Computed values

monoclinic Sm-Ni-Sn compound SmNi2Sn2 (#11)
functional: PBE
modulus of rigidity (G): 25.4 GPa
E: 70 GPa

trigonal Mn2Pd3As (manganese palladium arsenide) (#164)
functional: r²SCAN
largest site-resolved magnetic moment: 4.17 Bohr magnetons
saturation magnetic polarisation J_s: 0.00 T
magnitude of the spin polarization at the Fermi level: 0.0 %
magnetic energy difference ΔE = E_other − E_FM (lowest-energy other order): -71 meV per magnetic atom

Ca4Be5B2N8 (P1), no spin
functional: PBE
E_form: -1.0 eV/atom

cubic Sr2TaMoO6 (strontium tantalum molybdenum oxide) (#225)
functional: r2SCAN+U
E_form: -3.1 eV/atom

tetragonal Rb2NiO2 (rubidium nickel oxide) (#139)
functional: r2SCAN+rVV10
computed electronic band gap: 2.0 eV

orthorhombic I3Lu3SSe2 (#59)
functional: PBE
E_form: -1.7 eV/atom

tetragonal CsCdSb (cesium cadmium antimonide) (#109)
functional: HSEsol
cell volume per atom: 37 Å³ per atom

orthorhombic NdReB2 (neodymium rhenium boride) (#62)
functional: PBE
bulk elastic modulus: 189 GPa

orthorhombic bismuth vanadate (#40)
functional: PBE
cell volume per atom: 15 Å³ per atom
experiment: BiVO4 (Pbcn): volume = 13.51 Å³/atom (diffraction)

orthorhombic Yb-Lu-Ga compound YbLuGa4 (#59)
functional: r²SCAN
calculated density: 8.90 g/cm³
E_compound − E_competing phases: 23 meV atom⁻¹
atomisation energy per atom: 3.58 eV/atom
D(E_F): 0.49 per eV per atom

monoclinic BiO4SbTl2 (#5)
functional: r2SCAN+rVV10
bulk elastic modulus: 28 GPa

orthorhombic Os-In-Ga compound OsInGa2 (#31)
functional: r²SCAN
E_form: -0.2 eV/atom

LiAgAl2Se4 (I-4)
functional: HSE06
computed direct band gap: 3.18 eV

rhombohedral thallium bismuth selenide (#166)
functional: optB86b-vdW
calculated density: 7.97 g/cm³
E_compound − E_competing phases: -59 meV atom⁻¹

B1 manganese(II) oxide
functional: r2SCAN+U
E_form: -2.0 eV/atom
experiment: formation enthalpy = -1.996 eV/atom (cubic, 298 K)

KSrSb (P63/mmc)
functional: r2SCAN+rVV10
calculated density: 3.97 g/cm³
E_compound − E_competing phases: -46 meV atom⁻¹
atomisation energy per atom: 2.88 eV/atom